DFT results

- KBaGdMo3O12 (C2, No. 5): r2SCAN+U ΔE_f -2.57 eV per atom
- Ge2Te3 (P-31m): r2SCAN+D4 ΔE_f -0.03 eV per atom
- Tm2Ta3Si4 (P21/c, No. 14): r2SCAN meta-GGA ΔE_f -0.83 eV per atom
- La4Bi2Te (I4/mmm, No. 139): DFT (PBEsol) ΔE_f -1.09 eV per atom
- Gd2Ni2O5 (P4/mmm, No. 123): r2SCAN+U ΔE_f -2.39 eV per atom
- LiInSn2Se6 (Cc): HSEsol ΔE_f -0.60 eV per atom
- B2 ZrCo (Pm-3m), no spin: r2SCAN meta-GGA ΔE_f -0.12 eV per atom [experiment: ZrCo (Pm-3m): formation enthalpy -71.6 kJ/mol (298 K, direct synthesis calorimetry)]
- La10Si8O3 (P6/mmm, No. 191): r2SCAN+rVV10 ΔE_f -1.51 eV per atom
- BeP2 (I41/amd, No. 141): r2SCAN+rVV10 ΔE_f -0.34 eV per atom
- Pt3In7 (Im-3m, No. 229): r2SCAN meta-GGA ΔE_f -0.54 eV per atom
- ordered Hf1.5Zr0.5N (Pm, No. 6): r2SCAN meta-GGA ΔE_f -1.38 eV per atom
- La6Ir3Sn (I4/mcm, No. 140): r2SCAN meta-GGA ΔE_f -0.76 eV per atom
- Li2CeN2 (P-3m1, No. 164): r2SCAN meta-GGA ΔE_f -1.12 eV per atom
- Y2Bi (I4/mmm): r2SCAN+rVV10 ΔE_f -0.76 eV per atom
- Ti2FeSi2 (C2/m, No. 12): optB88-vdW ΔE_f -0.66 eV per atom
- Si2(CN2)N2 (Aea2, No. 41): HSE06 hybrid DFT ΔE_f -0.69 eV per atom
- RbAg2AsS4 (I222, No. 23): r2SCANh ΔE_f -0.50 eV per atom
- Nb2Te (C2/m, No. 12): r2SCAN meta-GGA ΔE_f -0.22 eV per atom
- Hf4C3N (R-3m): r2SCAN meta-GGA ΔE_f -1.36 eV per atom
- ordered Mg0.5Zn0.5Te0.25Se0.75 (C2, No. 5): HSEsol ΔE_f -1.03 eV per atom
- InAlSe3 (P61, No. 169): r2SCAN+rVV10 ΔE_f -0.85 eV per atom
- α-Mg3Bi2: r2SCAN meta-GGA ΔE_f -0.32 eV per atom [experiment: formation enthalpy -155 kJ/mol (La2O3 type (D5_2), 298 K)]
- RbNbTeO6 (Imma, No. 74): r2SCAN meta-GGA ΔE_f -2.06 eV per atom
- Ca3V2O8 (C2/m, No. 12): HSE06 hybrid DFT ΔE_f -2.91 eV per atom [experiment: Ca3V2O8 (R3c): formation enthalpy -3782.5 kJ/mol (298 K)]